formula  space group  case  observed  theory  remark  result
Fe4Se3F5  Cmcm, #63  -  -  PET-OMat-S (machine-learned potential)  not the ground state; doubtful: it relaxed to a cell whose proportions differ from the given one's by over 8%  volume per atom 17.8 A^3/atom
ordered AlP0.5As0.5  P3m1, #156  under biaxial strain of +3% in the (0001) plane  -  PBE+D3(BJ)  without LO-TO splitting  highest optical phonon frequency at Γ 410 1/cm
Pd3NiGeSi3  Pm, #6  -  -  optB88-vdW  -  volume per atom 15.0 A^3/atom
TiTaO4  I-4m2  +3% uniaxial strain along [100]  -  PBE  -  DOS within ~0.2 eV of EF 0.425 states/eV per atom; spin polarization P close to the Fermi level 62.49 %; largest single-site spin moment (m_max) 0.544 Bohr magnetons; strain energy 1.668 meV per atom; uniaxial stress (+ tensile, − compressive) 2.289 GPa
Li2NiW2O8  P-1  -0.5% biaxial strain in the (010) plane  Li2NiW2O8 (P-1): ordered moment = 1.8 μB (for Ni, at 1.5 K, by neutron diffraction, on a powder)  LDA+U  -  largest single-site spin moment (m_max) 1.771 Bohr magnetons
Mo3InS3  P6_3/m, #176  -  -  r2SCAN  -  B0 41 GPa
Sn4Ge2SeTe5  P3m1, #156  under biaxial strain of -3% in the (0001) plane  -  PBEsol  -  strain energy 10.75 meV per atom; mean in-plane stress σ∥ (positive = tensile) -1.213 GPa
TiSn3S7Se  P3m1, #156  uniaxial [11-20] strain of -1.5%  -  HSE06  -  computed band gap 0.78 eV